Within r2SCAN+SOC, LaAu2Zn2 (I4/mmm, tetragonal) (under uniaxial strain of +0.5% in the [001] direction) is found to have a V/N of 21 Å3/atom.

Within SCAN, TiRhAl5 (P4/mmm, tetragonal) is found to have a V/N of 16 Å3/atom.

Within rMS-RPBEl, chalcopyrite BeSiAs2 is found to have a V/N of 19 Å3/atom.

gallium arsenate (I4_1/amd, tetragonal) was studied in MS0, where its V/N equals 11 Å3/atom. In experiments on GaAsO4 (P3121), the volume is 13.61 Å³/atom (173 K, diffraction).

ZnHfS3 (R-3c, rhombohedral) was studied in vdW-DF3-opt2, where its V/N equals 21 Å3/atom.

Li3CoO4 (Cmmm, orthorhombic) was studied in GGA-PBEsol (remark: not the ground state), where its V/N equals 8 Å3/atom.

ordered Hf0.25Zr0.25Ti0.5TaGe (Amm2, orthorhombic) was studied in HSE, where its V/N equals 18 Å3/atom.

α-copper indium diselenide was studied in PET-OMAD-S (machine-learned potential), where its V/N equals 24 Å3/atom. In experiments on CuInSe2 (I-42d), the volume is 24.29 Å³/atom (diffraction).